{"formula": "hexagonal NaBC", "sg": "P6₃/mmc", "xc": "r²SCAN", "volume [Å³/atom]": 9.4}
{"formula": "tetragonal AgGa₂AsSe₂", "sg": "I4̄m2", "xc": "HSE", "calculated band gap [eV]": 0.84}
{"formula": "rhombohedral MgTi₄Co₅", "sg": "R3̄m", "case": "(0001) slab", "xc": "r²SCAN", "work function [eV]": 3.76}
{"formula": "tetragonal CaCu₂O₄", "sg": "I4₁/a", "xc": "r²SCAN", "net moment [μB/atom]": 0.00}
{"formula": "Li2PdO2", "sg": "Immm", "xc": "HSE06+D3", "calculated band gap [eV]": 3.29}
{"formula": "LiZr3In4", "sg": "P4/mmm", "xc": "GGA-PBEsol", "shear modulus [GPa]": 48, "Young's modulus [GPa]": 120}
{"formula": "hexagonal DyCo₃Si₂", "sg": "P6/mmm", "xc": "r²SCAN", "shear modulus [GPa]": 121, "Young's modulus [GPa]": 298}
{"formula": "ilmenite LiNbO₃", "observed": "volume 11.26 Å³/atom (diffraction)", "xc": "rev-vdW-DF2", "volume [Å³/atom]": 11.2}